Compound	Space group	Case	Functional	Result	experiment
La<sub>3</sub>YAs<sub>4</sub>	Cmmm	-	DFT-HSE06	density of states within about 0.2 eV of the Fermi level 0.036 states/eV per atom; shear modulus (Hill average) 47.36 GPa; Young's modulus (Hill average) 116.6 GPa; Poisson's ratio (Hill average) 0.231; longitudinal speed of sound in a polycrystal 4.789 km/s; transverse speed of sound in a polycrystal 2.831 km/s	-
NbWGeC<sub>3</sub>	P3m1	-	DFT-r2SCAN	density of states within about 0.2 eV of the Fermi level 0.403 states/eV per atom	-
Pt<sub>3</sub>IrSi<sub>2</sub>	Cm	-	DFT-HSE06	density of states within about 0.2 eV of the Fermi level 0.134 states/eV per atom	-
TiMoPtNi	Pmmm	-	TM	density of states within about 0.2 eV of the Fermi level 0.776 states/eV per atom; mean Fermi velocity 3.820 10⁵ m/s	-
PdCuS<sub>2</sub>	Pmna	-	DFT (LDA)	density of states within about 0.2 eV of the Fermi level 0.288 states/eV per atom	-
Sr2CaAg	P4mm	-	r²SCAN+rVV10	density of states within about 0.2 eV of the Fermi level 0.912 states/eV per atom	-
Mo<sub>2</sub>CoP	Amm2	-	DFT-r2SCAN	density of states within about 0.2 eV of the Fermi level 0.285 states/eV per atom; mean Fermi velocity 2.612 10⁵ m/s; Drude plasma energy (mean over directions) 2.009 eV; resistivity times mean free path, ρλ (mean over directions) 47.27 10⁻¹⁶ Ω m²	-
MgNiP	P4/nmm	-	SCAN	density of states within about 0.2 eV of the Fermi level 0.486 states/eV per atom	-
TiPdZn2	Pmmn	-	DFT-r2SCAN	density of states within about 0.2 eV of the Fermi level 0.460 states/eV per atom	-
YPd2Al	P63/mmc	at 6 GPa	DFT (LDA)	density of states within about 0.2 eV of the Fermi level 0.547 states/eV per atom	-
TiW2Ga	P4/mmm	-	DFT-HSE06	density of states within about 0.2 eV of the Fermi level 0.417 states/eV per atom; mean Fermi velocity 5.281 10⁵ m/s	-
In2GeS	R-3m	on the lattice of In2SiS	DFT-PBEsol	density of states within about 0.2 eV of the Fermi level 0.391 states/eV per atom; mean Fermi velocity 8.464 10⁵ m/s	-
ZrZnAl2	P4/mmm	-	DFT-HSE06	density of states within about 0.2 eV of the Fermi level 0.203 states/eV per atom	-
TiPdAl	P6<sub>3</sub>/mmc	+2% biaxial strain in the (0001) plane, other dimensions held	r²SCAN+SOC	density of states within about 0.2 eV of the Fermi level 0.700 states/eV per atom; energy relative to the unstrained cell 13.53 meV/atom; mean in-plane stress, positive in tension 6.791 GPa	-
TiAl<sub>3</sub> (titanium trialuminide)	P4/mmm	-	DFT-PBEsol	density of states within about 0.2 eV of the Fermi level 0.765 states/eV per atom; mean Fermi velocity 3.952 10⁵ m/s; Drude plasma energy (mean over directions) 5.159 eV; Drude plasma energy (in the basal plane) 5.130 eV; Drude plasma energy (along c) 5.216 eV; resistivity times mean free path, ρλ (mean over directions) 9.662 10⁻¹⁶ Ω m²	-
Au<sub>2</sub>Pd	I4/mmm	-	DFT-PBEsol	density of states within about 0.2 eV of the Fermi level 0.300 states/eV per atom; mean Fermi velocity 9.187 10⁵ m/s; Drude plasma energy (mean over directions) 6.739 eV; Drude plasma energy (in the basal plane) 6.418 eV; Drude plasma energy (along c) 7.338 eV; resistivity times mean free path, ρλ (mean over directions) 10.74 10⁻¹⁶ Ω m²	-
MgCd3	Pm-3m	-	DFT-r2SCAN	density of states within about 0.2 eV of the Fermi level 0.353 states/eV per atom; mean Fermi velocity 12.81 10⁵ m/s	-
γ′-Ni3Al	Pm-3m	-	r²SCAN+rVV10	density of states within about 0.2 eV of the Fermi level 0.544 states/eV per atom; mean Fermi velocity 3.201 10⁵ m/s; spin polarisation near the Fermi level -62.17 %; largest spin moment on one atom 0.344 μB	ordered moment 0.075 μB (cubic Cu3Au type (L1_2), for Ni, magnetisation)
Ni3N	P6322	+1.2% biaxial strain in the (10-10) plane	BEEF-vdW	density of states within about 0.2 eV of the Fermi level 0.661 states/eV per atom; energy relative to the unstrained cell 2.297 meV/atom; mean in-plane stress, positive in tension 2.951 GPa	-
Hf<sub>2</sub>IrCu	Fm-3m	-	r²SCAN+rVV10	density of states within about 0.2 eV of the Fermi level 0.604 states/eV per atom; mean Fermi velocity 4.223 10⁵ m/s	-
NbCoMo<sub>4</sub>	Cmm2	+2.4% biaxial strain in the (001) plane	DFT (LDA)	density of states within about 0.2 eV of the Fermi level 0.777 states/eV per atom	-
Pt<sub>2</sub>CdZn	P4/mmm	-	MN15-L	density of states within about 0.2 eV of the Fermi level 0.201 states/eV per atom; mean Fermi velocity 12.35 10⁵ m/s	-
Ti<sub>2</sub>NbSi<sub>2</sub>	P4/mbm	-1.5% uniaxial strain along [110]	DFT-HSE06	density of states within about 0.2 eV of the Fermi level 0.343 states/eV per atom; energy relative to the unstrained cell 3.191 meV/atom; uniaxial stress, positive in tension -4.413 GPa	-
ZnNbF<sub>6</sub>	P312	at 10 GPa	DFT (LDA)	density of states within about 0.2 eV of the Fermi level 1.188 states/eV per atom	-